- AlMo$_{2}$Ti$_{3}$ (P4/mmm, No. 123): LDA (remark: doubtful: it includes the strain energy of another functional's geometry) formation energy from the elements -0.24 eV per atom
- Ni$_{9}$CoPt$_{2}$ (P4/mmm, No. 123): AM05+SOC theoretical VBM–CBM gap 0.00 eV
- 1T-NiTe$_{2}$ (P$\bar{3}$m1, No. 164): r2SCAN+rVV10 ρ$_{calc}$ 7.697 g/cc, average nearest-neighbor distance ⟨d$_{NN}$⟩ 2.575 angstrom, cell length a 3.849 angstrom, unit cell dimension c 5.279 angstrom, shortest Ni–X distance (X any atom) 2.575 angstrom [experiment: density 7.73 g/cm³ (CdI2 type), a = 3.869, c = 5.308 Å (melonite, cadmium iodide type)]
- B2 AlCo: WC formation energy from the elements -0.62 eV per atom [experiment: formation enthalpy -108.4 kJ/mol (B2)]
- PtV$_{5}$ (C2/m, No. 12): HSE06 Debye temperature (elastic) 418.2 K
- Sc$_{2}$CaTe$_{4}$ (I422, No. 97): GGA-PBEsol mean atomic volume 32.1 Å^3/atom
- C$_{12}$H$_{24}$MnN$_{6}$O$_{2}$S$_{4}$ (P2$_{1}$/c, No. 14), external pressure of 4 GPa: r2SCAN+D3(BJ) mean atomic volume 8.7 Å^3/atom [experiment: C12H24MnN6O2S4 (P21/c) at ambient pressure: volume 10.80 Å³/atom (200 K, diffraction)]
- Al$_{2}$Ca$_{4}$Ge$_{2}$AsP (Pm, No. 6): r²SCAN (remark: doubtful: the gap is so narrow that the bands may be inverted) orientationally averaged effective hole mass (harmonic average) 0.242 m₀
- ZnCoIrTa (F$\bar{4}$3m, No. 216): GGA-PBEsol (remark: without LO-TO splitting) ω$_{max}$(Γ) 207 cm^-1
- Sn$_{8}$Au$_{2}$Pd$_{3}$Cu (Pm, No. 6): HSE06 electronic density of states near the Fermi level (within about 0.4 eV) 0.305 states/eV per atom
- CdAu$_{2}$GeS$_{4}$ (Pmn2$_{1}$, No. 31), +1.6% (100) biaxial strain: GGA-PBEsol (remark: doubtful) orientationally averaged effective hole mass (harmonic average) 0.731 m₀
- PtBaO₃ (P6₃/mmc, hexagonal): OFR2 mean atomic volume 15.0 Å^3/atom
- Y4SnWS2 (P2/m): GGA-PBEsol (remark: doubtful: it relaxed to a cell whose proportions differ from the given one's by over 8%) bulk modulus B 85 GPa
- C$_{10}$H$_{14}$N$_{4}$O$_{3}$ (P$\bar{1}$, No. 2): HSE12s CBM effective mass 1.45 m₀
- MoP (P6$_{3}$/mmc, No. 194), (0001) in-plane biaxial strain of +2%, no out-of-plane cell relaxation: GGA-PBEsol electronic density of states near the Fermi level (within about 0.2 eV) 0.432 states/eV per atom, ⟨v$_{F}$⟩ 5.831 10⁵ m/s, strain energy per atom 15.73 meV atom⁻¹, average in-plane stress (tensile positive) 8.776 GPa
- C$_{13}$H$_{12}$N$_{2}$O$_{2}$ (P$\bar{1}$, No. 2), +1.6% (001) biaxial strain: r2SCAN+D4 mean atomic volume 9.5 Å^3/atom [experiment: unstrained C13H12N2O2 (P-1): volume 10.06 Å³/atom (298 K, diffraction)]